Calculated properties

HfZr$_{2}$N (space group Cmmm, no. 65) / DFT-r2SCAN / density ρ: 8.763 g/cm3 / mean nearest-neighbour (NN) spacing: 2.242 Å / cell parameter a: 4.717 Å / b-axis length: 9.301 Å / unit cell dimension c: 3.239 Å / average nearest-neighbor distance at the 2-coordinate Zr site: 2.204 Å
WMoO6 (space group R3m), -1.5% biaxial strain in the (0001) plane / DFT-HSE06 / perpendicular strain ε$_{⊥}$ along the (0001) normal: 1.406 %
Co$_{3}$Al$_{4}$ (space group I4/mmm, no. 139), +0.75% biaxial strain in the (001) plane / DFT-PBEsol / net magnetization: 0.34 μ_B/atom
SrCu (space group Pm-3m, no. 221) / DFT-HSE06 / theoretical band gap: 0.00 eV
Ni5Cu7 (space group P3m1), at 1.5 GPa / DFT-PBEsol / net magnetization: 0.15 μ_B/atom
Ta$_{2}$Co (space group I4/mcm, no. 140) / DFT-r2SCAN / atomic volume: 15.3 Å^3/atom; vs experiment: volume = 15.49 Å³/atom (diffraction)
Li7Pt2 (space group P-31m) / MACE-MPA-0 (machine-learned potential) / atomic volume: 15.8 Å^3/atom
layered LiCrO$_{2}$, spins alternating (0001) planes / DFT-PBEsol / density ρ: 4.348 g/cm3 / mean nearest-neighbour (NN) spacing: 2.023 Å
Hf$_{2}$Zr$_{2}$NbS$_{10}$ (space group P3m1, no. 156), at 1.5 GPa / rev-vdW-DF2 / DOS within ~0.4 eV of E$_{F}$: 0.216 states/eV per atom
Y$_{4}$SnTe$_{4}$ (space group C2/m, no. 12) / MACE-MPA-0 (machine-learned potential) / formation energy from the elements: -1.31 eV atom⁻¹
MnNi$_{2}$As (space group P4/mmm, no. 123), -2.4% biaxial strain in the (001) plane, other dimensions held / DFT-r2SCAN / net magnetization: 0.00 μ_B/atom
Ga$_{3}$Al$_{5}$As$_{3}$Sb$_{5}$ (space group R3m, no. 160) / DFT-HSE06 / theoretical band gap: 0.42 eV